Simulation summary

## nickel disilicide (No. 225), at p = 8 GPa
PBE results
remark: without LO-TO splitting
highest Γ-point phonon frequency: 348 cm^-1

## dicalcium nitride (No. 166), biaxially strained by +0.75% in the (0001) plane
PBEsol results
min. optical phonon freq. at Γ (imag. as negative): 168.5 cm^-1

## InN3Sc2 (No. 164)
PBEsol on HSE06 bands + SOC results
directionally averaged electron mobility at room temperature: 193.6 cm²/Vs
ab-plane electron mobility μe at room temperature: 201.6 cm²/Vs
c-axis electron mobility at room temperature: 177.7 cm²/Vs
one-third of the trace of the hole mobility tensor at room temperature: 197.5 cm²/Vs
hole mobility within the (001) plane at room temperature: 240.4 cm²/Vs
hole mobility along the c axis at room temperature: 111.7 cm²/Vs

## 2H-SiC (P63mc), +1% biaxial strain in the (0001) plane
GFN1-xTB (tight binding) results
energy relative to the unstrained structure: 3.401 meV/atom
average of the two in-plane principal stresses (tension taken as positive): 4.731 GPa

## D022 titanium trialuminide, biaxially strained by +0.75% in the (001) plane
LDA results
cell volume per atom: 15.4 Å3/atom

## GaN2Y (No. 156), biaxially strained by -3% in the (0001) plane
PBEsol results
CBM effective mass: 0.17 m₀

## titanium orthosilicate (No. 216)
LAK results
remark: doubtful
hole effective mass (harmonic mean over directions): 1.653 m₀

## beryllia (No. 136), shear strain of +2.25% between the [100] and [001] directions
r²SCAN results
energy relative to the unstrained structure: 1.568 meV/atom
shear stress τ: 3.117 GPa

## Li4ZnCd3As4 (P-43m)
r²SCANh results
remark: doubtful: it includes the strain energy of another functional's geometry
mixing enthalpy with respect to F-43m LiZnAs and F-43m LiCdAs: 6.024 meV/atom

## CdMgSe2 (No. 115)
PBEsol results
density ρ: 4.524 g cm⁻³
nearest-neighbor distance averaged over all atoms: 2.585 angstrom
a-axis lattice constant: 4.259 angstrom
lattice parameter c: 5.962 angstrom
average nearest-neighbor distance at the 4-coordinate Se site: 2.600 angstrom

## Pt (Fm-3m)
r²SCAN results
N(E) within ~0.2 eV of EF: 1.737 states/eV per atom
avg. Fermi velocity vF: 4.388 10⁵ m/s
isotropic shear modulus μ (Hill approximation): 50.89 GPa
polycrystalline Young's modulus (Hill): 143.8 GPa
elastic stiffness constant C11: 331.6 GPa
elastic stiffness constant C12: 243.7 GPa
lab value: shear modulus = 61 GPa (fcc), Young's modulus = 170 GPa (fcc), C11 = 358 GPa (extrapolated to 0 K), C12 = 254 GPa (fcc)

## CHfNTi (No. 156)
PET-OMAD-S (machine-learned potential) results
cell volume per atom: 11.1 Å3/atom

## Br3Cu4I (No. 215)
GFN1-xTB (tight binding) results
hole effective mass (harmonic mean over directions): 1.649 m₀
isotropic shear modulus μ (Hill approximation): 13.24 GPa
polycrystalline Young's modulus (Hill): 36.55 GPa
highest Γ-point phonon frequency of the simulation cell: 190.2 cm^-1
mixing enthalpy with respect to F-43m CuBr and F-43m CuI: 3.043 meV/atom
νH: 0.380

## titanium aluminide (No. 164)
SevenNet-l3i5 (machine-learned potential) results
remark: without LO-TO splitting
highest Γ-point phonon frequency: 347 cm^-1

## w-indium(III) nitride, biaxially strained by -2.4% in the (0001) plane
LDA+SOC results
theoretical band gap: 0.00 eV
lab value: unstrained InN (P63mc): band gap = 0.7 eV (photoluminescence)

## AlN2V (No. 115)
LDA results
net magnetic moment μ: 0.30 Bohr magnetons per atom